1. alpha-caesium perrhenate(0 0 1) slab (space group I41/amd, tetragonal), film 14.7 angstroms in thickness: PET-OMat-S (machine-learned potential) surface energy γ 0.10 J/m²
2. cubic WRu12(0 0 1) slab (space group Im-3, cubic), film 10.7 angstroms in thickness: DFT-HSE06 (remark: doubtful: it includes the strain energy of another functional's geometry) surface energy γ 2.99 J/m²
3. trigonal Hf2Ta2SSe7 (space group P3m1, trigonal), neutral hafnium vacancy (site 1 of 2), calculated in a cell of 36 atoms: DFT-r2SCAN average DOS within approximately ±0.4 eV of the Fermi level 0.437 states/eV per atom
4. trigonal Nb2Si3C5 (space group P3m1, trigonal), neutral carbon vacancy (site 2 of 5), supercell size: 40 atoms, reference: pure elements: DFT-r2SCAN ΔEf 1.95 eV
5. ilmenite-type calcium tin oxide: DFT-HSE06 a-axis length 5.500 Å, length of lattice vector c 15.36 Å, theoretical density 5.120 g cm⁻³, mean nearest-neighbor separation 2.101 Å, average distance from Ca to its 6 nearest neighbors 2.382 Å [observed: a = 5.487, c = 15.287 Å (diffraction); CaSnO3 (perovskite type, Pnma): density 5.572 g/cm³ (X-ray cell volume)]
6. monoclinic aluminium niobate (space group C2/m, monoclinic), selenium incorporated on the aluminum sublattice, on 1 of 6 sublattice sites: DFT-HSE06 (remark: doubtful) computed largest eigenvalue gap in the neighborhood of the Fermi level 2.222 eV
7. orthorhombic YLuCl3F3 (space group Fmm2, orthorhombic): DFT-r2SCAN computed bandgap 5.00 eV
8. BaAg2BSe4 (space group I-42m), (100) surface, 6.8 Å film: DFT-HSE06 (remark: doubtful: it includes the strain energy of another functional's geometry) surface energy γ 0.36 J/m²